Simulation summary

crystal  space group  theory  volume [Å^3/atom]  experiment
Ir$_6$Mn$_6$Nb  #65  r2SCAN  14.3  -
BiPbTi$_6$  #210  r2SCAN  18.8  -
CuLi$_2$Ge  #216  PBE  13.3  -
FeCl3  Immm  r2SCAN+U+rVV10  22.3  FeCl3 (R-3): volume = 23.04 Å³/atom (diffraction)
PtRhEu  #74  r2SCAN  18.7  -
Hf$_4$LuO$_3$  #166  HSE06  14.7  -
Na$_2$Cs$_3$Br$_5$  #47  r2SCAN  39.1  -
InSBr  #59  r2SCAN+rVV10  26.1  -